DFT results

Q: What does HSE06+D3(BJ) give for C13H6S12 (P-1, No. 2)?
A: The computed E_gap is 1.67 eV.

Q: What does PBE0 give for BClBrI (P21/m, No. 11) (+1% biaxial strain in the (010) plane, other dimensions held)?
A: The computed E_gap is 5.25 eV.

Task: estimate the GW (G0W0@PBE) result for CoNi (Pm-3m, No. 221).
Answer: computed E_gap 0.00 eV

Q: What does HSE06@PBE give for BaAlGeH (P3m1, No. 156) (+0.5% uniaxial strain along [0001])?
A: The computed E_gap is 1.15 eV.

Q: What does DFT-LDA give for Zn5STe4 (I-4, No. 82)?
A: The computed E_gap is 1.38 eV.

Q: What does optB86b-vdW give for Sc2Ti6N (Fm-3m, No. 225)?
A: The computed E_gap is 0.00 eV.

Task: estimate the r2SCAN meta-GGA result for ZnAl4As4Te (R3m, No. 160) (on the lattice of ZnAl4As4Se).
Answer: computed E_gap 1.42 eV

Task: estimate the EV93 result for V (Im-3m, No. 229) (+0.75% uniaxial strain along [111]).
Answer: computed E_gap 0.00 eV
Experiment gives unstrained V (Im-3m) a band gap of 0 eV (a metal, no gap).

Q: What does HSE06 hybrid DFT give for Au3Ag6Sn2Bi (P3m1, No. 156) (on the lattice of Ni3Ag6Sn2Bi)?
A: The computed E_gap is 0.00 eV.

Task: estimate the HSE06 hybrid DFT result for Cu2ZnSiSSe3 (Cm, No. 8) (Cm order with 67% unlike pairs).
Answer: computed E_gap 1.83 eV

Q: What does HSE06 hybrid DFT give for y-Y2Si2O7 (-0.5% biaxial strain in the (010) plane)?
A: The computed E_gap is 7.10 eV.

Task: estimate the DFT (PBEsol) result for Sr3HfTiO7 (I4mm, No. 107) (+1.5% biaxial strain in the (110) plane).
Answer: computed E_gap 1.83 eV

Task: estimate the PBEsol+DMFT result for MnFe5GeGa (Amm2) (+0.5% uniaxial strain along [010]).
Answer: computed E_gap 0.00 eV

Task: estimate the r2SCAN meta-GGA result for B6PBi3Sb2 (P3m1) (+0.8% uniaxial strain along [1-100]).
Answer: computed E_gap 0.00 eV

Q: What does GFN1-xTB (tight binding) give for TaW3S7Se (P3m1, No. 156)?
A: The computed E_gap is 0.00 eV.

Task: estimate the r2SCAN meta-GGA result for Be3ZnTe3S (Ima2, No. 46).
Answer: computed E_gap 1.95 eV

Q: What does DFT-LDA give for RhPdNi2Ge2 (P4mm)?
A: The computed E_gap is 0.00 eV.

Task: estimate the LAK result for half-Heusler MgCuSb (F-43m, No. 216) (+3% biaxial strain in the (001) plane, other dimensions held).
Answer: computed E_gap 0.00 eV

Task: estimate the TASK result for In2Al3P2Sb3 (R3m, No. 160).
Answer: computed E_gap 0.71 eV

Q: What does r2SCAN meta-GGA give for Hf2W2C3 (C2/m, No. 12)?
A: The computed E_gap is 0.00 eV.

Q: What does SG4 give for TaNb3B4 (Pm-3m) (-1.6% uniaxial strain along [110])?
A: The computed E_gap is 0.00 eV.

Q: What does r²SCAN+rVV10 give for Ni5GaP (P4/mmm, No. 123) (-0.8% biaxial strain in the (100) plane)?
A: The computed E_gap is 0.00 eV.

Task: estimate the HSE06+D3(BJ) result for C5H4N2O3Se2 (P-1) (on the lattice of C5H4N2O3S2).
Answer: computed E_gap 2.96 eV

Q: What does DFT-LDA give for Bi3Se4 (R-3m) (-3% biaxial strain in the (0001) plane, other dimensions held)?
A: The computed E_gap is 0.00 eV.

Task: estimate the GW (G0W0@r²SCAN) result for GaAlAs2 (P3m1, No. 156) (on the lattice of InAlAs2).
Answer: computed E_gap 1.08 eV

Q: What does HSE06 hybrid DFT give for TaNbB4 (P6/mmm, No. 191)?
A: The computed E_gap is 0.00 eV.

Task: estimate the evGW@r²SCAN result for LaCuOS (P4/nmm, No. 129) (on the lattice of LaCuOSe).
Answer: computed E_gap 3.40 eV
Measurements on unstrained LaCuOS (P4/nmm) find a band gap of 3.1 eV.

Q: What does LDA+U give for C4H12Br4FeP (F-43m, No. 216)?
A: The computed E_gap is 1.89 eV.

Q: What does DFT (PBEsol) give for TiNb11 (Immm, No. 71) (at 4 GPa)?
A: The computed E_gap is 0.00 eV.

Q: What does HSE06 hybrid DFT give for monoclinic Cu2SiS3 (+3.6% shear strain between [100] and [010])?
A: The computed E_gap is 2.50 eV.
Experimentally, unstrained Cu2SiS3 (Cc) has a band gap of 2.56 eV (powder).

Q: What does SCAN give for Mg2Zn3Te5 (Imm2, No. 44)?
A: The computed E_gap is 1.93 eV.

Task: estimate the DFT-LDA result for CrPt5P (P4/mmm, No. 123) (no spin).
Answer: computed E_gap 0.00 eV